Within HSE06@PBE, the (101) LiMgN surface in #131 (d_slab = 5.8 Å) is found to have a calculated band gap of 2.09 eV. As measured, bulk LiMgN (alloy, Fm-3m) has a band gap of 3.3 eV.

the (0001) Re2Cr surface in #164 (d_slab = 19.7 Å) was studied in PBE (remark: doubtful), where its mean distance to the nearest neighbour equals 2.613 Å, its distance between the film's outermost nuclei equals 17.18 Å and its shortest distance between two atoms equals 2.565 Å.

HfSnS4 in P2/m was studied in PBE+D3(BJ), where its lattice constant a equals 5.792 Å, its lattice constant b equals 3.624 Å, its lattice constant c equals 6.358 Å, its density equals 5.295 g/cm³, its mean distance to the nearest neighbour equals 2.547 Å and its β of the conventional cell equals 91.61 °.

Within PBE+D3(BJ), a sheet of monoclinic GaTe in C2/m (2 layers) (remark: doubtful: the k-mesh, or the interpolation on it, may be too coarse) is found to have a calculated band gap of 0.94 eV. As measured, GaTe (C2/m) has a band gap of 1.67 eV (nanostructure, 4 layers, room-temperature photoluminescence peak).

B2 LiHg was studied in PBEsol, where its density of states within about 0.4 eV of the Fermi level equals 0.307 states/eV per atom.

CdTeMoO6 in #113 was studied in r2SCAN+D3(BJ), where its calculated smallest direct gap equals 3.575 eV. When CdTeMoO6 (P-421m) is measured, the band gap is 3.59 eV (tetragonal).

Within r²SCAN, a (111)-oriented film of In (roughly 10 Å in thickness, outermost In sites occupied by Pb) is found to have a work function of 3.72 eV.

the (010) ordered Ga0.5Al0.5N surface in #8 (d_slab = 6.3 Å) was studied in PBEsol, where its calculated smallest direct gap equals 2.318 eV.

Pt2Al9 in #14 was studied in WC, where its density of states within about 0.4 eV of the Fermi level equals 0.272 states/eV per atom.

Within PBE, a sheet of Pb4SeS3 (remark: doubtful) is found to have an electron affinity of 4.70 eV.

The (100) surface of SrSnN2 in P4/nmm (8.0 Å film) was studied in HSE03, where its ionization potential equals 4.21 eV.

The (11-20) surface of AsP in R3m (16.3 Å film) was studied in PBE+D3(BJ), where its calculated band gap equals 0.00 eV. As measured, bulk AsP (alloy, Cmce) has a band gap of 0.23 eV (FTIR absorption).

the (11-20) CoCu surface in #187 (d_slab = 6.1 Å) was studied in PBE (remark: doubtful), where its spin polarisation near the Fermi level equals -71.40 %.

MgZn5O6 in #156 was studied in PBE0, where its calculated widest gap near the Fermi level equals 3.376 eV and its calculated gap between filled and empty levels equals 3.376 eV.

Within PBEsol, the (100) surface of MgCdZn3Se5 in Imm2 (4.1 Å film) is found to have a calculated band gap of 2.18 eV.

Within PBE, tellurium-site bismuth (Bi_{Te}) in ordered WSe1.5Te0.5 in #156 (1 in every 4 substituted) (remark: doubtful: it includes the strain energy of another functional's geometry) is found to have a substitution energy of 1.65 eV.

A neutral lithium antisite on the magnesium site (Li_{Mg}) in Li3Mg2 in #2 (35-atom supercell) was studied in PBE, where its density of states within about 0.4 eV of the Fermi level equals 0.457 states/eV per atom.

Within PET-OMat-S+D3(BJ) (machine-learned potential), InSb3Se3Te3 in Pm is found to have a lowest optical phonon at the zone centre (negative if imaginary) of 46.81 cm⁻¹.

Within optB88-vdW, a two-dimensional crystal of GeSb2SeTe3 in #160 (2 ML) is found to have a cleavage energy of 0.50 J/m².

Within LDA, a two-dimensional crystal of ordered GeS0.5Se0.5 in #11 (2 ML) is found to have a cleavage energy of 0.57 J/m².

The (110) surface of Ni2Si in Fm-3m (5.6 Å film) was studied in PBE, where its surface energy equals 1.53 J/m².

Within PBE+D3(BJ), the (100) Li2Sn5 surface in #127 (d_slab = 10.2 Å) is found to have a work function of 3.90 eV.

Within r²SCAN, KLaZrTiO6 in #82 is found to have an energy of formation of -3.43 eV per atom.

A neutral hafnium vacancy (V_{Hf}) in ordered Hf0.5Ti1.5CN in #25 (32-atom supercell) was studied in PBEsol, where its mean outward shift of the defect site's first shell of neighbours equals 0.048 Å and its largest shift of a host atom equals 0.089 Å.

Ge substituting for Al (site 2 of 2) in Ru2Ir2CuAl3 in I-4m2 (16.7% Ge) was studied in vdW-DF-C09 (remark: doubtful), where its density of states within about 0.4 eV of the Fermi level equals 0.657 states/eV per atom.

ordered Sn0.75Si0.25S0.25Se1.75 in #1 was studied in r²SCAN, where its energy of formation equals -0.43 eV per atom.

Sulfur-site nitrogen (N_{S}) (next to 3 W) in NbWS4 in #187 (1 in every 16 substituted) was studied in PBE+D3(BJ), where its density of states within about 0.4 eV of the Fermi level equals 0.407 states/eV per atom.

Within PBE+D3(BJ), ordered Hf0.75Zr0.25S1.75Se0.25 in #1 is found to have a calculated widest gap near the Fermi level of 0.650 eV and a calculated gap between filled and empty levels of 0.650 eV.

Within MACE-MPA-0 (machine-learned potential), the (010) BaPSe3 surface in #14 (d_slab = 16.3 Å) is found to have a surface energy of 0.33 J/m².

Within PBE0@PBE, a two-dimensional crystal of orthorhombic GeS in #62 (1L) is found to have an electron affinity of 2.69 eV. In the lab, GeS (Pnma) shows an electron affinity of 4.11 eV (photoemission ionisation energy minus band gap).

WGeSi in #107 was studied in AM05, where its density of states within about 0.4 eV of the Fermi level equals 0.206 states/eV per atom.

the (100) o-HfO2 surface in #29 (d_slab = 10.5 Å) was studied in r²SCAN (remark: doubtful: it includes the strain energy of another functional's geometry), where its surface energy equals 1.57 J/m².